Simulation summary

[r2SCAN+D3(BJ)] HfSHBr (R3m): volume per atom = 17.5 Å3/atom
[r2SCAN] Mo2Sb3 (C2/m): volume per atom = 21.3 Å3/atom
[MACE-MPA-0 (machine-learned potential)] Zr2O (Pnnm) (remark: doubtful: it relaxed to a cell whose proportions differ from the given one's by over 8%): volume per atom = 16.5 Å3/atom
[vdW-DF-cx] IrPdNi4Ge4Si2 (I4mm): volume per atom = 13.9 Å3/atom
[MACE-MPA-0 (machine-learned potential)] BaCaSn (Pnma): volume per atom = 37.8 Å3/atom
[PBEsol] Hf2Ni (I4/mcm): volume per atom = 17.2 Å3/atom; vs experiment: volume 17.95 Å³/atom (diffraction)
[r2SCAN+D3(BJ)-ATM] ordered InTe0.25Se0.375S0.375 (Cm): volume per atom = 30.3 Å3/atom
[r2SCAN] ScAlTa2O8 (P1): volume per atom = 10.5 Å3/atom
[PBEsol] SrLa3MgIn3 (R3m): volume per atom = 30.3 Å3/atom
[PBEsol] CoPtNi2Al2 (P4mm): volume per atom = 12.0 Å3/atom
[r2SCAN] TlAsTe2 (R-3m): volume per atom = 30.9 Å3/atom
[PET-OMAD-S (machine-learned potential)] RbTlI2 (R-3m): volume per atom = 44.3 Å3/atom
[r2SCAN] Sr2Ag2In (P4/mbm): volume per atom = 28.8 Å3/atom
[N12] Ni6AuAg3Sn2 (P3m1): volume per atom = 15.7 Å3/atom
[rSCAN] rock-salt indium mononitride: volume per atom = 12.6 Å3/atom; vs experiment: InN (P63mc): volume 15.39 Å³/atom (diffraction)
[PBEsol] CsRbK4O2Cl2 (P4/m): volume per atom = 28.4 Å3/atom